{"compound": "ReLa3O8", "space_group": "No. 63", "system": "uniaxial strain ε = +0.5% along [100]", "method": "PBEsol", "longest distance from Re to its first shell of neighbours [Å]": 1.947, "mean transverse strain [%]": -0.206}
{"compound": "fcc Pt", "method": "PBE", "density of states within about 0.2 eV of the Fermi level [states/eV per atom]": 1.865, "mean Fermi velocity [10⁵ m/s]": 4.140, "shear modulus (Hill average) [GPa]": 54.39, "Young's modulus (Hill average) [GPa]": 152.3, "elastic constant C11 [GPa]": 312.6, "elastic constant C12 [GPa]": 223.8, "experimental value": "shear modulus 61 GPa (polycrystal, 291 K, pure, cast), Young's modulus 170 GPa (fcc), C11 346.7 GPa (single crystal, 300 K), C12 250.7 GPa (fcc, 298 K)"}
{"compound": "Hf2N2O", "space_group": "No. 9", "method": "PBE", "calculated smallest direct gap [eV]": 2.421}
{"compound": "InGa2Al3As6", "space_group": "Cm", "system": "-0.5% biaxial strain in the (001) plane", "method": "HSE06@PBE", "calculated band gap [eV]": 1.40}
{"compound": "NbBiBa2O6", "space_group": "No. 38", "method": "MACE-MPA-0 (machine-learned potential)", "lowest optical phonon at the zone centre (negative if imaginary) [cm⁻¹]": 20.45}
{"compound": "AlScN2", "space_group": "No. 156", "system": "uniaxial strain ε = -1.2% along [11-20]", "method": "PBEsol", "remark": "without LO-TO splitting", "top optical phonon [cm-1]": 668}
{"compound": "MnSe", "space_group": "No. 166", "system": "+2% biaxial strain in (0001), no Poisson relaxation", "method": "vdW-DF", "net moment [μB/atom]": 0.00}
{"compound": "Ca2Sb", "space_group": "No. 139", "method": "PBE", "density [g/cm³]": 3.497, "mean distance to the nearest neighbour [Å]": 3.214, "lattice constant a [Å]": 4.784, "lattice constant c [Å]": 16.76, "mean distance from the Sb site to its 9 nearest neighbours [Å]": 3.351, "experimental value": "a = 4.69, c = 16.39 Å (tetragonal); Ca2Sb (I4mm): density 3.65 g/cm³ (single crystal)"}
{"compound": "Sn3CuHf5", "space_group": "No. 193", "system": "P = 8 GPa", "method": "PBEsol", "lattice constant a [Å]": 8.337, "lattice constant c [Å]": 5.636, "density [g/cm³]": 12.85, "mean distance to the nearest neighbour [Å]": 2.738, "shortest distance from Hf to its first shell of neighbours [Å]": 2.613, "longest distance from Hf to its first shell of neighbours [Å]": 2.997, "experimental value": "Sn3CuHf5 (P63/mcm) at ambient pressure: a = 8.51 Å (X-ray powder diffraction)"}
{"compound": "SnHgPb4S6", "space_group": "No. 164", "method": "r2SCAN+rVV10", "energy of formation [eV/atom]": -0.59}
{"compound": "AlGaAsP", "space_group": "Pmm2", "method": "PBE+D3(BJ)", "hole mass (harmonic mean over directions) [m_e]": 0.224}
{"compound": "Cu2ClBr", "space_group": "P3m1", "method": "PET-MAD-S 1.6 (machine-learned potential)", "energy of formation [eV/atom]": -0.48}
{"compound": "Ru3PbO8", "space_group": "No. 65", "system": "-0.5% (001) biaxial strain", "method": "LDA", "density of states within about 0.4 eV of the Fermi level [states/eV per atom]": 0.559, "energy relative to the unstrained cell [meV/atom]": 0.675, "mean in-plane stress, positive in tension [GPa]": -1.463}
{"compound": "PbRuSr2O6", "space_group": "No. 87", "method": "PBE", "largest spin moment on one atom [μB]": 1.335}
{"compound": "InTe-II", "system": "uniaxial strain ε = -3% along [001]", "method": "PBEsol", "density of states within about 0.2 eV of the Fermi level [states/eV per atom]": 0.451, "mean Fermi velocity [10⁵ m/s]": 9.904, "uniaxial stress, positive in tension [GPa]": -3.367}
{"compound": "CuZnAsCl", "space_group": "Cm", "method": "LDA", "calculated band gap [eV]": 0.00}
{"compound": "Sn2Au3Ni3", "space_group": "No. 25", "method": "r2SCAN", "density of states within about 0.2 eV of the Fermi level [states/eV per atom]": 0.555}
{"compound": "SnTiSi2O8", "space_group": "No. 115", "method": "rigid-ion Morse (force field)", "elastic constant C44 [GPa]": 36.10}
{"compound": "Hf2GeSiTe2", "space_group": "No. 115", "method": "r2SCAN", "remark": "doubtful: it relaxed to a cell whose proportions differ from the given one's by over 8%", "volume [Å³/atom]": 23.2}
{"compound": "MoWSe4", "system": "2D form", "method": "GLLB-SC", "hole mass (harmonic mean over directions) [m_e]": 0.519}
{"compound": "AgMo3", "space_group": "No. 10", "system": "uniaxial strain ε = +1.5% along [100]", "method": "EAM (force field)", "volume [Å³/atom]": 16.4}
{"compound": "Zn5CdS3Se3", "space_group": "No. 8", "method": "HSE06@PBE", "calculated band gap [eV]": 2.51}
{"compound": "ZnCdMg4O6", "space_group": "No. 164", "system": "uniaxial strain ε = +1% along [11-20]", "method": "SevenNet-0 (machine-learned potential)", "energy relative to the unstrained cell [meV/atom]": 0.608, "uniaxial stress, positive in tension [GPa]": 1.877}
{"compound": "NaCu4S3", "space_group": "P4/mmm", "method": "r2SCAN", "density of states within about 0.2 eV of the Fermi level [states/eV per atom]": 0.416}